First-principles data

Task: estimate the DFT-PBEsol result for SnCu3Hf4O12 (space group Im-3).
Answer: V/N 11.5 Å³/atom

Q: What does PBE+D3(BJ) give for S₇SeW₄ (space group P3m1) ((0001) plane strained biaxially by -0.5%)?
A: The length of lattice vector a is 3.153 Å, the c-axis length is 24.47 Å, the mass per unit volume is 8.188 g/cm^3, the average nearest-neighbor distance is 2.416 Å, the shortest bond length from W to its first coordination sphere is 2.400 Å and the distance from W to its farthest first-shell neighbor is 2.522 Å.

Task: estimate the HSE06@PBE result for Mo₃O₁₂W (space group Pm).
Answer: calculated smallest valence-to-conduction band gap at the same k-point 3.938 eV

Task: estimate the DFT-PBE result for an isolated sheet of Re₂S₃Se.
Answer: density of states N(E) averaged over approximately E_F ± 0.2 eV 0.282 states/eV per atom

Task: estimate the DFT-PBE result for Al₄As₃Sb (space group P4̄3m) ((001) plane strained biaxially by +0.75%).
Answer: lowest optical phonon frequency at Γ (imaginary shown as negative) 83.30 cm⁻¹

Task: estimate the DFT-PBE result for HfO₆Pb₂Sn (space group Pmm2) (+2% biaxial strain in (010), no Poisson relaxation).
Answer: E(ε) − E(0) 9.250 meV atom⁻¹ and mean biaxial stress (tension positive) 5.247 GPa

Q: What does SevenNet-l3i5 (machine-learned potential) give for an isolated sheet of P (phosphorus) (remark: without LO-TO splitting)?
A: The highest phonon wavenumber at q = 0 (without LO–TO splitting) is 431 cm⁻¹.

Task: estimate the DFT-HSE06 result for InGaN2 (space group P-4m2).
Answer: calculated band gap 1.24 eV
As measured, In0.5Ga0.5N (alloy, wurtzite, P63mc) has a band gap of 1.75 eV (film, 295 K, optical absorption).

Task: estimate the DFT-PBE result for BHf₆Sn₂ (space group P6̄2m).
Answer: formation energy from the elements -0.40 eV/atom

Task: estimate the PET-MAD-S 1.6 (machine-learned potential) result for CoCuOSe (space group R3m) (remark: without LO-TO splitting).
Answer: highest phonon wavenumber at q = 0 (without LO–TO splitting) 660 cm⁻¹

Q: What does PBE+U give for SrCeO3 (space group P3m1) (-1.5% biaxial strain in the (0001) plane)?
A: The calculated smallest valence-to-conduction band gap at the same k-point is 2.329 eV.

Q: What does DFT-PBE give for trigonal tellurium (space group P3₁21) ((0001) plane strained biaxially by -2%)?
A: The strain perpendicular to the (0001) plane is 1.288 %.

Q: What does PBE0@PBE give for α-cadmium sulfate?
A: The calculated smallest valence-to-conduction band gap at the same k-point is 5.899 eV.

Task: estimate the MACE-MPA-0 (machine-learned potential) result for SSn₂Te (space group P4/mmm) (at p = 2 GPa).
Answer: lowest optical phonon frequency at Γ (imaginary shown as negative) -107.4 cm⁻¹

Task: estimate the HSE06@PBE result for HfO₄Zr (space group P2/c).
Answer: calculated smallest valence-to-conduction band gap at the same k-point 6.089 eV

Q: What does DFT-PBEsol give for TiSiGe (space group Pnma)?
A: The mass per unit volume is 5.571 g/cm^3, the average nearest-neighbor distance is 2.658 Å, the length of lattice vector a is 6.854 Å, the cell length b is 3.042 Å, the c-axis length is 8.496 Å and the avg. NN distance at the Si site (12 neighbors) is 2.766 Å.

Task: estimate the PET-OMat-S (machine-learned potential) result for Ge₃Si₄Sn (space group P3m1).
Answer: formation energy from the elements 0.09 eV/atom

Task: estimate the PET-OMat-S (machine-learned potential) result for Co₂NbTi (space group P4/mmm).
Answer: lowest optical phonon frequency at Γ (imaginary shown as negative) 127.2 cm⁻¹

Task: estimate the DFT-PBE result for CsN₆Nb₂ (space group Fd3̄m) (at p = 7.5 GPa).
Answer: length of lattice vector a 10.32 Å, mass per unit volume 4.872 g/cm^3, average nearest-neighbor distance 2.122 Å and avg. NN distance at the Nb site (6 neighbors) 2.010 Å

Q: What does SCAN give for NbO₄Ti (space group I4̄m2) (shear strain of +3.38% between the [100] and [001] directions)?
A: The net magnetic moment μ is 0.12 μB/atom.

Task: estimate the AM05 result for N₃Nb₂Ta (space group P3̄m1) (remark: doubtful: it includes the strain energy of another functional's geometry).
Answer: formation energy from the elements -1.06 eV/atom

Q: What does EAM (force field) give for WMo (space group Cmmm) (+1.5% biaxial strain in the (010) plane)?
A: The E(ε) − E(0) is 10.88 meV atom⁻¹ and the mean biaxial stress (tension positive) is 7.119 GPa.

Task: estimate the SevenNet-0 (machine-learned potential) result for CaSi₂Tl₂ (space group P4mm) ((110) plane strained biaxially by -0.5%).
Answer: V/N 30.5 Å³/atom

Q: What does DFT-PBEsol give for AlN (space group F-43m) (+2.25% biaxial strain in the (111) plane, other dimensions held)?
A: The ε_s is 9.0.
As measured, AlN (F-43m) has a static permittivity of 8.07 (film, from the ellipsometric dielectric function).